DFT results

At the DFT-LDA level, HfAuSn (F-43m) shows a V/N of 22 Å³ per atom.

According to GGA-PBEsol, CsGaPH (P3m1) has a V/N of 22 Å³ per atom.

According to r²SCAN, InAl2GaAsBi3 (Pm) (at 3 GPa) has a V/N of 29 Å³ per atom.

At the GGA-PBEsol level, ZrVCu2Ge4 (P4mm) shows a V/N of 15 Å³ per atom.

According to EAM (force field), Au4Al3 (I4/mmm) (remark: doubtful: it relaxed to a cell whose proportions differ from the given one's by over 8%) has a V/N of 17 Å³ per atom.

At the GGA-PBEsol level, LaO2 (C2/m) shows a V/N of 15 Å³ per atom.

According to r2SCAN+D3(BJ)-ATM, AuCuZn4 (C2/m) has a V/N of 14 Å³ per atom.

At the rVV10 level, NS2O (P-1) shows a V/N of 18 Å³ per atom.

According to HSE, AgTlSSe (I2_12_12_1) has a V/N of 27 Å³ per atom.

At the GGA-PBEsol level, LaNiO3 (R-3c) (remark: doubtful) shows a V/N of 11 Å³ per atom. Experimentally, it has a volume of 11.25 Å³/atom (diffraction).

At the HSE level, CaLaRu2Sn2 (P4mm) (+3% isotropic strain within the (001) plane) shows a V/N of 25 Å³ per atom.

According to r2SCAN+rVV10, Sr2RuRhFe2Si4 (C222) has a V/N of 17 Å³ per atom.

At the GGA-PBEsol level, Bi2Ga2AlSb5 (R3m) shows a V/N of 34 Å³ per atom.

At the MACE-MPA-0 (machine-learned potential) level, Heusler HfCo2Sn shows a V/N of 15 Å³ per atom. When it is measured, the volume is 15.03 Å³/atom (diffraction).

At the r²SCAN level, CsAcTeSe (R3m) shows a V/N of 43 Å³ per atom.

According to PET-MAD-S 1.6 (machine-learned potential), Sn2SiGe3 (Cm) has a V/N of 26 Å³ per atom.

At the MACE-MPA-0 (machine-learned potential) level, TlCdInI6 (P312) shows a V/N of 45 Å³ per atom.

According to HSE, Zr2P2TeSe (Imm2) has a V/N of 20 Å³ per atom.

At the HSE level, W4Si3Ge5 (Imm2) (under 5 GPa pressure) shows a V/N of 14 Å³ per atom.

At the EAM (force field) level, Ti2CuNi3Al2 (P-4m2) shows a V/N of 14 Å³ per atom.

At the TM level, SrCu2O2 (I41/amd) (+1% uniaxial strain along [001]) shows a V/N of 14 Å³ per atom.

According to r2SCAN+D3(BJ), TaNbF8 (Cmmm) has a V/N of 13 Å³ per atom.

At the MACE-MPA-0 (machine-learned potential) level, Cd2Al2O5 (R3m) shows a V/N of 12 Å³ per atom.

At the r²SCAN level, SrAu4ZnIn (I-4m2) shows a V/N of 20 Å³ per atom.